First-principles data

WSSe (space group P-3m1), -1.2% biaxial strain in the (0001) plane
functional: PBE+D3(BJ)
calculated E_g^dir: 1.881 eV
expt.: WSSe (alloy, P63/mmc): optical gap = 1.77 eV (1 layer, micro-photoluminescence peak)

HfZr2GeO8 (space group I-4)
functional: PBE
calculated E_g^dir: 4.322 eV